At the MACE-MPA-0 (machine-learned potential) level, the neutral Cu self-interstitial in BaCu2O3 [Cmmm, No. 65] (36-atom supercell, elemental reference states) shows a defect formation enthalpy ΔHf of 0.81 eV. According to MS1, a film with its surfaces parallel to the (11-20) planes of SrMgZn2Ge2 (≈9-Å-thick layer with the outermost Zn substituted by Cd, indices in the ordered crystal's lattice basis) (remark: doubtful) has an electron work function of 3.38 eV. According to HSE06, Tl4PbTe3 [I4/mcm, No. 140] has a theoretical maximum bandgap in the neighbourhood of the Fermi energy of 0.414 eV and a theoretical E_LUMO − E_HOMO of 0.414 eV. Experiment gives Tl4PbTe3 (I4/mcm) a band gap of 0.19 eV (tetragonal, single crystal, ellipsometry / UV-vis diffuse reflectance). According to r²SCAN+SOC, LaRhGe [I41md] has a DOS near EF (about ±0.2 eV) of 0.540 states/eV per atom. At the PBEsol level, LiO2 (lithium superoxide) [Pa-3, No. 205] shows a formation enthalpy of -0.88 eV per atom. According to PBEsol, CuAgAs2O4 [P1, No. 1] has a directionally averaged hole effective mass (harmonic mean) of 1.397 m_0, a Voigt–Reuss–Hill shear modulus of 15.06 GPa, an E_Hill of 38.76 GPa, a frequency of the highest optical mode at Γ in the computed cell of 742.1 1/cm and an energy relative to the composition-weighted average of CuAsO2 and AgAsO2 in their C2 forms of 30.86 meV/atom. At the r2SCAN level, the (110) surface of HfCrFeAl [F-43m] (4.3 Å film) shows a theoretical band gap of 0.00 eV. According to PBEsol, PbGeSn4S4TeSe [Cm, No. 8] has a cell volume per atom of 25.9 Å³ per atom. According to PBEsol, Mn2FeNi [P4/mmm, No. 123] has a DOS near EF (about ±0.4 eV) of 1.099 states/eV per atom, a spin polarization near the Fermi level of 30.19 % and a maximum atom-resolved spin moment of 2.770 μ_B. According to PET-MAD-S 1.6 (machine-learned potential), the (110) surface of Cd2SPo [I-42d, No. 122] (t_film = 4.4 Å) has a γ_surf of 0.27 J m⁻². At the HSE06+SOC level, a neutral Ca vacancy in Ca2PbI6 [P-31m] (27-atom cell) shows a theoretical maximum bandgap in the neighbourhood of the Fermi energy of 3.416 eV and a maximum atom-resolved spin moment of 0.000 μ_B. According to r2SCAN, PdW15 [Cmmm] (middle pair) has a DOS near EF (about ±0.4 eV) of 0.528 states/eV per atom. At the r²SCAN+D4 level, Sb at the Te position (site 6 of 7) in Mg2Cd5Te7 [R3m, No. 160] (1/21 substitution) (remark: doubtful: the moment doesn't fit the electron count, so bands are partly filled on this k-mesh) shows a net spin magnetic moment per cell of 0.511 μ_B and a maximum atom-resolved spin moment of 0.113 μ_B. At the PBEsol level, the (100) surface of CrCoPt2 [I4/mmm] (5.6 Å film) (remark: not the ground state) shows a γ_surf of 2.72 J m⁻². According to DSH, a neutral Zn vacancy defect (site 3 of 4) in Mg3Zn4S7 [Cm, No. 8] (supercell size: 42 atoms) has a theoretical maximum bandgap in the neighbourhood of the Fermi energy of 3.038 eV, a net spin magnetic moment per cell of 2 μ_B and a maximum atom-resolved spin moment of 0.399 μ_B. According to LDA, the (100) surface of BaMgAsH [P4/nmm, No. 129] (t_film = 11.0 Å) has a valence band maximum below the vacuum level of 3.46 eV. According to HSE06, Mg substituting for Ni in Ni2SiO4 [Fd-3m] (1 in 8) has a theoretical maximum bandgap in the neighbourhood of the Fermi energy of 4.607 eV, a theoretical E_LUMO − E_HOMO of 4.607 eV, a net spin magnetic moment per cell of 14 μ_B and a maximum atom-resolved spin moment of 1.742 μ_B. At the r2SCAN level, ScSeS [P2_1, No. 4] shows a min. internuclear distance of 2.510 Å. According to MS1, a neutral Si vacancy (4-fold site) in Si6C5Ge [C222] (48-atom cell) has a theoretical E_LUMO − E_HOMO of 0.022 eV. According to HSE06, the (010) surface of Ag3BrI2 [Imm2, No. 44] (t_film = 13.5 Å) has a theoretical direct band gap of 2.664 eV. At the LAK level, a 2D form of CdCl2-type nickel(IV) oxide (2-layer stack) shows an EA of 7.02 eV. At the r2SCAN level, Sc at the Ti position (10-fold site) in Ti3Cu4 [I4/mmm, No. 139] (1/15 substitution) shows a lattice parameter a of 3.126 Å, a unit-cell parameter c of 19.82 Å, a ⟨d⟩ from the doped site to its 10 NNs of 2.678 Å and a relative change in volume per atom of 0.989 %. At the r2SCAN level, NbMoIr3Co3 [Amm2, No. 38] shows a DOS near EF (about ±0.4 eV) of 0.775 states/eV per atom, a spin polarization near the Fermi level of -29.97 %, a maximum atom-resolved spin moment of 1.473 μ_B and an energy relative to the composition-weighted average of Mo2Ir3Co3 and Nb2Ir3Co3 in their P-6m2 forms of 4.977 meV/atom. At the HSE06+BSE level, a 2D form of CaTlSCl [R3m, No. 160] (1-layer) shows a binding energy of the lowest zero-momentum exciton of 1.277 eV and an energy of the lowest optically active exciton of 2.718 eV. At the HSE06 level, Ta6InSn [Pm-3, No. 200] (remark: doubtful: it includes the strain energy of another functional's geometry) shows a formation enthalpy of -0.02 eV per atom. At the r2SCAN level, a film with its surfaces parallel to the (110) planes of Hf5RuRh4 (~9 Å thick, outermost Rh replaced by Ni) shows an electron work function of 3.89 eV. According to r²SCAN+rVV10, a 2D form of SnGeTe3 [P-31m, No. 162] (3-layer stack) has a cleaving energy of 0.34 J m⁻². At the PBEsol+DMFT level, MgMnBi2S4Br2 [C2/m, No. 12] (remark: not the ground state) shows a maximum long-time d-shell magnetic moment in the paramagnetic phase of 4.816 μ_B and a max. instantaneous d moment of 4.835 μ_B. At the HSE06 level, the (11-20) surface of K2Hg2AsSb [P3m1] (7.0 Å film) (remark: doubtful: it includes the strain energy of another functional's geometry) shows a γ_surf of 0.31 J m⁻². At the r²SCAN+D3(BJ)-ATM level, a neutral Tl vacancy defect in RbTlS5 [Cm, No. 8] (supercell size: 28 atoms) shows a net spin magnetic moment per cell of 1 μ_B and a maximum atom-resolved spin moment of 0.163 μ_B. At the HSE06 level, the (110) surface of Ag3Cu2 [P4mm, No. 99] (t_film = 4.0 Å) shows a theoretical band gap of 0.00 eV. According to HSE06, the (110) surface of Ba2AuP [Fm-3m] (11.0 Å film) has a γ_surf of 0.49 J m⁻².